DFT results

MgCuZn (Pm) | HISS | average DOS within approximately ±0.2 eV of the Fermi level 0.180 states/eV per atom
2H-SiC (P63mc) | optB88-vdW | cell volume per atom 10.7 Å³ per atom [experiment: volume = 10.34 Å³/atom (diffraction)]
SnGeSi4 (P3m1), -0.8% uniaxial strain along [0001] | PBEsol | cell volume per atom 22.5 Å³ per atom
CdMgSi<sub>2</sub>As<sub>4</sub> (I-4), -2.4% uniaxial strain along [110] | PBEsol | cell volume per atom 23.3 Å³ per atom
NbTaSnO<sub>6</sub> (Cm), +1% biaxial strain in the (001) plane, other dimensions held | HSE06 (remark: doubtful: a control may not isolate what it is meant to, or may not be quite as described) | calculated band gap 3.38 eV
ScGa<sub>3</sub>O<sub>6</sub> (R-3) | r2SCAN | electron effective mass m* 0.30 m_0
InVTiC (P-6m2) | r²SCAN+SOC | cell volume per atom 14.1 Å³ per atom
Bi<sub>4</sub>Mg<sub>5</sub>Ca (P-3m1) | PET-MAD-S 1.6 (machine-learned potential) | wavenumber of the lowest-lying optical phonon at the Brillouin zone centre (negative if imaginary) 33.61 cm-1 | isotropic average of the lattice thermal conductivity tensor at room temperature 1.083 W/m·K | lattice thermal conductivity κ<sub>⊥</sub> (normal to c) at room temperature 1.074 W/m·K | c-axis κ<sub>lat</sub> at room temperature 1.102 W/m·K | average lattice thermal conductivity of the isotopically pure crystal at room temperature 1.092 W/m·K
SnGe2Pb2 (Imm2) | PET-MAD-S 1.6 (machine-learned potential) | Voigt–Reuss–Hill shear modulus 18.39 GPa | isotropic Young's modulus in the Voigt–Reuss–Hill (VRH) scheme 48.35 GPa | Poisson's ratio (Voigt–Reuss–Hill average) 0.314 | longitudinal wave speed c<sub>L</sub> in a polycrystal 3.135 km/s | aggregate shear-wave velocity V<sub>S</sub> 1.631 km/s | Debye characteristic temperature from elastic data 170.1 K
RuLiBr<sub>4</sub> (I-4) | r²SCAN+rVV10 (remark: doubtful) | orientationally averaged effective hole mass (harmonic average) 2.917 m_0
Al<sub>6</sub>Pt<sub>4</sub>RhNi (I4/mmm) | HISS | calculated band gap 0.00 eV
Mo<sub>4</sub>VNb (Cmmm) | SevenNet-l3i5 (machine-learned potential) | cell volume per atom 15.9 Å³ per atom